ScFClI in R3m by HSE06+D3(BJ) (remark: without LO-TO splitting) -> highest-frequency Γ mode without LO–TO splitting 357 cm⁻¹
Pt$_2$CoIn intermetallic in P4/mmm, no. 123 by r2SCAN meta-GGA (remark: without LO-TO splitting) -> highest-frequency Γ mode without LO–TO splitting 194 cm⁻¹
aluminum platinum silicide AlPt$_2$Si$_2$ in C2/m, no. 12 by HSE06 hybrid DFT (remark: without LO-TO splitting) -> highest-frequency Γ mode without LO–TO splitting 478 cm⁻¹
yttrium copper telluride YCuTe$_2$ in P3m1, no. 156 by DFT-LDA (remark: without LO-TO splitting) -> highest-frequency Γ mode without LO–TO splitting 190 cm⁻¹
CoFeMn$_2$Ba$_2$P$_4$ in C222, no. 21, under 9 GPa pressure by r2SCAN meta-GGA (remark: without LO-TO splitting) -> highest-frequency Γ mode without LO–TO splitting 466 cm⁻¹
zirconium oxide ZrO$_2$ in P4$_2$/nmc, no. 137, +1% uniaxial strain parallel to [001] by GGA-PBEsol (remark: without LO-TO splitting) -> highest-frequency Γ mode without LO–TO splitting 636 cm⁻¹ [expt.: unstrained ZrO2 (tetragonal, P42/nmc): highest zone-centre phonon = 648 cm⁻¹ (powder, Raman spectroscopy)]
beryllium gold gallium selenide Be$_2$AuGaSe$_4$ in I-42m, no. 121 by r2SCAN meta-GGA (remark: without LO-TO splitting) -> highest-frequency Γ mode without LO–TO splitting 479 cm⁻¹
PbSiGe$_2$ in C2/m, no. 12, +3% uniaxial strain parallel to [010] by DFT-LDA (remark: without LO-TO splitting) -> highest-frequency Γ mode without LO–TO splitting 373 cm⁻¹